Computed values

| crystal | symmetry | system | method | remark | result | expt. |
|---|---|---|---|---|---|---|
| Y₂InGe | Amm2 | on the lattice of La2InGe | r²SCAN+SOC | - | density of states within about 0.2 eV of the Fermi level 0.676 states/eV per atom; mean Fermi velocity 3.732 10⁵ m/s | - |
| Sr₄SbTe₂Cl | I4/mmm | +2.4% biaxial strain in the (100) plane | r2SCAN | - | calculated band gap 1.58 eV | - |
| Pd₄CuAuSn₄ | C2/m | - | r2SCAN | - | density 10.08 g/cm³; mean distance to the nearest neighbour 2.700 Å; lattice constant a 13.43 Å; lattice constant b 4.456 Å; lattice constant c 7.846 Å; β of the conventional cell 125.4 ° | - |
| SrMgO₂ | P4/mmm | - | r²SCAN+D3(BJ)-ATM | - | mean electron mass 0.31 m_e | - |
| InAl₂AsPSb | C2 | - | revPBE0 | - | transverse speed of sound in a polycrystal 2.926 km/s; elastic Debye temperature 327.3 K | - |
| MgIrGa | I4mm | +2% biaxial strain in the (001) plane | HSE06 | - | density of states within about 0.2 eV of the Fermi level 0.291 states/eV per atom; mean Fermi velocity 3.405 10⁵ m/s; energy relative to the unstrained cell 9.040 meV/atom; mean in-plane stress, positive in tension 4.540 GPa | - |
| HfSi | P6₃/mmc | - | LDA | - | volume 22.7 Å³/atom | HfSi (Pnma): volume 16.97 Å³/atom (diffraction) |
| NbSnS₂Se₂ | P3̄m1 | - | vdW-DF2 | - | energy of formation -0.67 eV/atom | - |
| Ti₄AlO₂S | P6̄m2 | - | MACE-MPA-0 (machine-learned potential) | doubtful: it relaxed to a cell whose proportions differ from the given one's by over 8% | energy of formation -1.67 eV/atom | - |
| ilmenite NiTiO₃ | R3̄ | -1.5% uniaxial strain along [0001], other dimensions held | HSE06 | not the ground state; without LO-TO splitting | top optical phonon 732 cm-1 | unstrained NiTiO3 (R-3): highest zone-centre phonon 705 cm⁻¹ (powder, Raman spectroscopy) |
| Ni₅GeGa | P4/mmm | - | PET-OMat-S (machine-learned potential) | - | lowest optical phonon at the zone centre (negative if imaginary) 121.9 cm⁻¹ | - |
| Sc₃Ir₂In₃ | P6̄2m | - | PBEsol | - | elastic constant C33 143.3 GPa; elastic constant C44 56.07 GPa; Poisson's ratio (Hill average) 0.307; longitudinal speed of sound in a polycrystal 4.369 km/s; transverse speed of sound in a polycrystal 2.305 km/s; elastic Debye temperature 286.2 K | - |
| CdZn₂STe₂ | C222 | - | r2SCAN | without LO-TO splitting | top optical phonon 250 cm-1 | - |
| Nb2CrZn | P4/mmm | - | r²SCAN+rVV10 | doubtful | mean Fermi velocity 3.616 10⁵ m/s | - |
| Al2CS | P-4m2 | - | PET-OMAD-S+D3(BJ) (machine-learned potential) | - | elastic constant C44 79.24 GPa; Poisson's ratio (Hill average) 0.276; longitudinal speed of sound in a polycrystal 8.660 km/s; transverse speed of sound in a polycrystal 4.816 km/s; elastic Debye temperature 649.8 K | - |
| Li₂CdSiSe₄ | I4̄ | -0.8% uniaxial strain along [100] | r²SCAN50 | - | calculated smallest direct gap 5.918 eV | - |
| InBY₄Sb₆ | Cm | - | r²SCAN+SOC | - | density of states within about 0.4 eV of the Fermi level 0.189 states/eV per atom | - |
| Mn₂FeNi | Pmm2 | at 2 GPa | LDA | - | volume 9.8 Å³/atom | - |
| NaBO₂ | Cmc2₁ | +1.5% uniaxial strain along [010] | PET-OMat-S+D3(BJ) (machine-learned potential) | doubtful: it relaxed to a cell whose proportions differ from the given one's by over 8% | lowest optical phonon at the zone centre (negative if imaginary) 12.89 cm⁻¹ | - |
| TiTaWPt | F4̄3m | - | HSE06 | - | density of states within about 0.2 eV of the Fermi level 0.721 states/eV per atom; mean Fermi velocity 4.094 10⁵ m/s; shear modulus (Hill average) 100.6 GPa; Young's modulus (Hill average) 264.8 GPa; elastic constant C11 364.2 GPa; elastic constant C12 178.2 GPa | - |
| Ba₂SrZnS₄ | P2/m | - | PBEsol | - | volume 26.4 Å³/atom | - |
| NaPbIrH6 | P3m1 | - | r2SCAN | - | static permittivity 25.7 | - |
| ScAu | P4/nmm | - | r2SCAN | - | volume 20.4 Å³/atom | ScAu (Pm-3m): volume 19.14 Å³/atom (diffraction) |
| Mo₂TiC₃ | I4/mmm | - | r2SCAN | - | energy of formation -0.34 eV/atom | - |